Calculated properties

## Zr10FeSb5 (C2), Hf substituting for Zr (6-fold site), 1 in 20
DFT (PBEsol) results
mean density of states in a window of roughly ±0.4 eV centred on EF: 0.847 states/eV per atom
spin polarization near the Fermi level: 0.15 %
total spin magnetic moment of the cell: 2.944 μB
maximum site-projected spin moment: 1.649 μB

## U2RuC2 (I4/mmm), (001) surface, 12.3 Å film
DFT (r2SCAN) results
remark: doubtful
surface energy: 1.90 J/m2

## ordered GaAs₀.₄Sb₀.₆ (Cm)
DFT (r2SCAN) results
length of lattice vector a: 13.92 Å
b-axis lattice constant: 4.214 Å
lattice parameter c: 10.30 Å

## Cd₂Al₈As₇PS₂ (Pm)
PET-OMAD-S (machine-learned potential) results
atomic volume: 22.9 Å^3/atom

## BaSrZnP2 (Cmc21), (100) surface, 6.4 Å film
DFT (r2SCAN) results
electron affinity χ: 2.27 eV

## CrB-type NbB
DFT (PBEsol) results
atomic volume: 11.2 Å^3/atom
expt.: volume 11.39 Å³/atom (diffraction)

## NbWTi₄Si₂C₈ (Pm)
hybrid DFT (HSE06) results
atomic volume: 12.3 Å^3/atom

## Zr2InAl (Pmmm), (110) surface, 10.0 Å film
PET-OMat-S (machine-learned potential) results
surface energy: 1.25 J/m2

## intermetallic Pt₄Ag₅ (110) (I4/mmm), t_film = 12.0 Å
EAM (force field) results
surface energy: 2.26 J/m2

## intermetallic Ag₃AuIn₄Sn₄ (P4̄3m)
DFT (r2SCAN) results
enthalpy of formation: -0.04 eV per atom

## ordered Mg₀.₅Cd₀.₅Te (P4/mmm)
DFT (PBEsol) results
589 nm reflectivity: 39.59 %
refractive index at a wavelength of 589 nm: 4.283
extinction coefficient at 589 nm: 0.669

## ordered In₀.₂Ga₀.₈N (Imm2), neutral nitrogen-site vacancy (next to 2 Ga and 2 In), cell size N_atoms = 30
DFT (r2SCAN) results
mean outward relaxation of the nearest neighbours around the defect: -0.079 Å
largest host-atom relaxation distance: 0.249 Å